DFT results

formula; space group; case; theory; remark; result; observed
ordered In0.5Al0.5Te; I4/mcm; -; r2SCAN+rVV10; -; net moment 0.00 μB/atom; -
BiCuO2; C2/c; temperature: 300; Boltzmann equation in PET-MAD, on a structure that the potential relaxed and DFT didn't; -; "mean lattice thermal conductivity at 300 K by the Boltzmann equation in a learned potential 2.62 W/(m K); lattice thermal conductivity in its best direction at 300 K by the Boltzmann equation in a learned potential 4.10 W/(m K); lattice thermal conductivity in its worst direction at 300 K by the Boltzmann equation in a learned potential 0.84 W/(m K); ratio of the best direction's lattice thermal conductivity to the worst's at 300 K by the Boltzmann equation in a learned potential 4.89; mean lattice thermal conductivity with one isotope of each element at 300 K by the Boltzmann equation in a learned potential 2.63 W/(m K); mean width of the phonons, as a share of their frequency, at 300 K by the Boltzmann equation in a learned potential 3.20 %"; -
Nb5V4O12; Pm; -; r2SCAN+U; -; bulk modulus 173 GPa; -
Y2InGa3O9(11-20) surface; P63cm; -; r²SCAN; -; ionization energy 6.20 eV; -
Pb2FeOsO6(112) surface; Imma; -; r²SCAN; -; surface energy 0.63 J/m2; -
KBa2VMo2O9; P-3m1; -; SCAN; -; energy of formation -2.65 eV/atom; -
GeSi2O6; P32; -; r²SCAN; -; energy of formation -2.59 eV/atom; -
AcPdGe3; I4mm; -; r²SCAN; -; resistivity at 300 K of a square wire 8 nm wide in r2SCAN 25.4 μΩ cm; -
ZnAs; P21/c; temperature: 300; r²SCAN; -; lattice thermal conductivity along c at 300 K by the Boltzmann equation in r2SCAN 3.49 W/(m K); ZnAs (Pbca): thermal conductivity = 2 W/(m K) (295 K, total conductivity measured at 2-400 K)
GeO2; Pa-3; -; r²SCAN; -; volume 8.6 Å³/atom; GeO2 (P42/mnm): volume = 9.26 Å³/atom (diffraction)
Mg3Cd5S8; P3m1; temperature: 300; Boltzmann equation in PET-MAD, on a structure that the potential relaxed and DFT didn't; -; "share of the lattice thermal conductivity that is tunnelling between modes at 300 K by the Boltzmann equation in a learned potential 1.85 %; share of the heat-carrying phonons' scattering that is by four-phonon collisions at 300 K by the Boltzmann equation in a learned potential 19.4 %; free path beyond which half of the heat is carried at 300 K by the Boltzmann equation in a learned potential 41.1 nm; lattice thermal conductivity along a at 300 K by the Boltzmann equation in a learned potential 9.87 W/(m K); lattice thermal conductivity along b at 300 K by the Boltzmann equation in a learned potential 9.87 W/(m K); lattice thermal conductivity along c at 300 K by the Boltzmann equation in a learned potential 3.16 W/(m K)"; -
La6MoO12; R-3; -; HSE; -; net moment 0.00 μB/atom; -
CaCu2Ga8(001) surface; I4/mmm; -; r²SCAN; -; work function 3.22 eV; -
BeGa2GeN4; I-42m; -; HSE; -; calculated band gap 3.89 eV; -
Hg3SeS2; Pnma; -; r2SCAN+rVV10; -; volume 27.0 Å³/atom; -
TaW; Imma; -; r²SCAN; -; "root-mean-square Fermi velocity 6.44 10⁵ m/s; plasma frequency along a 7.17 eV; plasma frequency along b 6.84 eV; plasma frequency along c 5.43 eV"; -
tri-α-PbO2-type ZnTa2O6; -; -; r²SCAN; -; "density 8.53 g/cm³; energy above competing phases -17 meV/atom; cohesive energy 6.62 eV/atom"; -
TlYTe4; P4/nbm; -; HSE; -; calculated least direct gap 1.61 eV; -
ZnBe3Te4; P-43m; -; HSE; -; net moment 0.00 μB/atom; -
Y2CTe; R-3m; -; r2SCAN+rVV10; -; volume 22.2 Å³/atom; -
BaSr7Ac8Ga8Ti8O48; F-43m; gap: own, wavelength: 266, thickness: 500; r2SCAN with independent particles and PBE0's gap, where absorption reaches 1 per μm; -; photon energy at which absorption reaches 1 per μm 5.76 eV; -
Ti5N2(310) surface; C2/c; -; r²SCAN; -; work function 3.66 eV; -
LiMnAu6; Fm-3m; -; r²SCAN; -; "density 15.40 g/cm³; energy above competing phases 18 meV/atom; cohesive energy 3.45 eV/atom; states at Fermi level 0.35 per eV per atom"; -
ZnS; P63/mmc; -; HSE; -; calculated band gap 2.56 eV; ZnS (phase not stated): band gap = 3.7 eV (0 K)
MgSn4Se5; I4/m; -; HSE; -; calculated least direct gap 0.66 eV; -
HfTiN2; R-3m; (10-14) surface; r²SCAN; -; work function 2.35 eV; -
Pb4Sn2VSbO13; P21; (100) surface; r²SCAN; perhaps lowered by a distortion; surface energy 0.91 J/m2; -
Li4O(O2); P-6m2; -; r²SCAN; -; "electronic permittivity 3.11; lowest optical vibration 140 cm⁻¹; highest vibration at Γ, with the longitudinal shift 795 cm⁻¹; polar coupling factor 1/ε∞ − 1/ε0 0.278"; -
Cr2O3; C2/m; -; r2SCAN+U; -; net moment 0.00 μB/atom; -
ScTa3O6; R-3; -; r²SCAN; -; volume 13.6 Å³/atom; -
In2Sb(PF6)2Cl3; P1; -; r2SCAN+rVV10; -; net moment 0.00 μB/atom; -
CuBO2; R-3m; temperature: 600, bands: hse06, doping: 21; Boltzmann transport at a constant relaxation time (r2SCAN's bands fitted to HSE06's, with spin-orbit coupling); -; "Seebeck coefficient with 10²¹ holes per cm³ at 600 K from the bands alone 225 μV/K; conductivity mass with 10²¹ holes per cm³ at 600 K 1.25 mₑ; complexity factor with 10²¹ holes per cm³ at 600 K 10.4; peak power factor with holes at 600 K for 10 fs 114.4 μW/(cm K²); peak power factor with holes at 600 K for 10 fs along the best axis 128.7 μW/(cm K²); ratio of the best axis's peak power factor with holes at 600 K to the worst axis's at that doping 1.5"; -